Crystal	Space group	Case	measured	Functional	Remark	Volume [Å³/atom]
W2AlN	P63/mmc	-2% biaxial strain in the (11-20) plane	-	PBE	-	12.7
CuAu-ordered GaAlN2	-	uniaxially strained by -1% along [001]	-	PBEsol	-	10.9
KLaZr2O6	P4/mmm	at 5 GPa	-	PBEsol	-	13.5
PbS	Cmcm	-	PbS (Fm-3m): volume 25.91 Å³/atom (150 K, diffraction)	LDA	-	24.0
KLaRu2O6	No. 123	-	-	PBEsol	-	11.9
Ta2Nb5VN8	P3m1	-	-	r2SCAN	-	12.8
Cu2O	Pn-3m	at 9 GPa	Cu2O (Pn-3m) at ambient pressure: volume 12.96 Å³/atom (diffraction)	rigid-ion Morse (force field)	-	12.2
AlB2As3	No. 164	0.5 GPa	-	PET-OMAD-S+D3(BJ) (machine-learned potential)	-	15.5
SrAl2TiO6	No. 155	-	-	PBEsol	-	10.1
Pb2SnZrO6	No. 123	-	-	SevenNet-0 (machine-learned potential)	-	14.5
TaNb2Se6	No. 12	under biaxial strain of -1.5% in the (001) plane	-	PBE+D3(BJ)	-	20.4
Sr2HfPbO6	Amm2	-	-	SevenNet-0 (machine-learned potential)	-	15.0
CrMn3O8	No. 12	uniaxially strained by +0.8% along [001]	-	MACE-MPA-0 (machine-learned potential)	-	9.8
Sc4IrCuAl2	No. 166	under biaxial strain of +0.5% in the (0001) plane	-	PBE	-	18.4
Li3MnB2O6	No. 14	-	-	PBE+U	-	9.5
HfZrN	No. 65	4 GPa	-	MACE-MPA-0 (machine-learned potential)	-	15.6
BiSb3SeTe5	No. 8	under biaxial strain of +1.6% in the (010) plane	-	PBE+D3(BJ)	-	31.8
Ti2SiGeO8	Immm	-	-	r2SCAN	-	9.5
Pd2Ni2GeSi3	No. 6	under biaxial strain of -1.5% in the (001) plane	-	PBE	-	13.9
B2 nickel monoaluminide	-	-	volume 11.96 Å³/atom (diffraction)	r2SCAN	-	11.7
BaPbHf2O6	No. 123	-	-	PBEsol	-	14.1
HfVO4	No. 115	-	-	PBE	-	10.4
cubic tricesium antimonide	No. 225	0.5 GPa	-	PBEsol	-	44.5
LiBiO3 (lithium bismuthate)	No. 167	-	-	SevenNet-l3i5 (machine-learned potential)	-	12.6
TiNbSe4	No. 65	-	-	MACE-MPA-0 (machine-learned potential)	-	23.6
γ-TiCu	-	-	volume 14.22 Å³/atom (diffraction)	PBE	-	14.4
Cs2HgInBr6	No. 123	-	-	SevenNet-l3i5 (machine-learned potential)	-	37.4
Ga2Al3	No. 71	-	-	LDA	-	16.3
SnZnO2	No. 156	-	-	vdW-DF-C09	-	15.0
Sn2Cu5Te7	No. 5	-	-	PET-OMat-S (machine-learned potential)	-	28.7
FeRu	No. 227	-	-	LDA	not the ground state; doubtful	11.6
InSbTe3	No. 12	-	-	r2SCAN+D3(BJ)	-	31.9